MgAs2O6 in P-31m, ε_[11-20] = -0.8%, uniaxial; hybrid DFT (HSE06); volume 9.9 Å³/atom
WHfTiO6 in P312; DFT (LDA); volume 10.8 Å³/atom
CsAuHgTe2 in Cmme; PET-OMAD-S (machine-learned potential); volume 35.6 Å³/atom
NbCoSi in F-43m; DFT (LDA); volume 14.2 Å³/atom
YSi2NbO8 in I-4; r2SCAN+rVV10; volume 9.9 Å³/atom
Mg2Pb2SnS5 in R3m, ε_[0001] = +2.4%, uniaxial; DFT-PBEsol; volume 22.2 Å³/atom
RhPdZnAl in P4mm, at a pressure of 6 GPa; rSCAN; volume 13.2 Å³/atom
RbHS in Cmcm, at a pressure of 6 GPa; PET-OMat-S+D3(BJ) (machine-learned potential); volume 18.8 Å³/atom
MgCd2Zn2Se5 in I-4m2; DFT (r2SCAN); volume 25.8 Å³/atom
ZnIn2Se4 in I-4; r2SCAN+D3(BJ); volume 26.8 Å³/atom; vs lab value: volume 26.60 Å³/atom (diffraction)
SrPtAs in P6_3/mmc; hybrid DFT (HSE06); volume 23.7 Å³/atom
B2 RuAl in Pm-3m; rev-vdW-DF2; volume 13.5 Å³/atom; vs lab value: volume 13.39 Å³/atom (diffraction)
TiTaW2Mo4 in R-3m; DFT-PBEsol; volume 15.6 Å³/atom
NiGaAs in P4/nmm; hybrid DFT (HSE06); volume 15.0 Å³/atom
BeGeSb2 in I-42d; DFT-PBEsol; volume 24.9 Å³/atom
SnPbCl2I2 in P-1; DFT (LDA); volume 32.3 Å³/atom
SrInGaSe4 in I222; rMS-RPBEl; volume 29.7 Å³/atom
VPt in P2_1/m; hybrid DFT (HSE06); volume 13.8 Å³/atom; vs lab value: VPt (P4/mmm): volume 14.08 Å³/atom (diffraction)
CuO in P42/mmc; DFT-PBEsol; volume 10.7 Å³/atom; vs lab value: CuO (C2/c): volume 10.13 Å³/atom (diffraction)
KAgO2 in Cmcm; DFT-PBEsol; volume 18.8 Å³/atom
SbSAt in P2_1/m; DFT-PBEsol; volume 34.2 Å³/atom
WIrNiSi3 in Pmm2; DFT (r2SCAN); volume 15.1 Å³/atom
BaAgInGa2 in Imm2; vdW-DF-cx; volume 24.5 Å³/atom
MgLaAgAu in R3m; vdW-DF-cx; volume 22.7 Å³/atom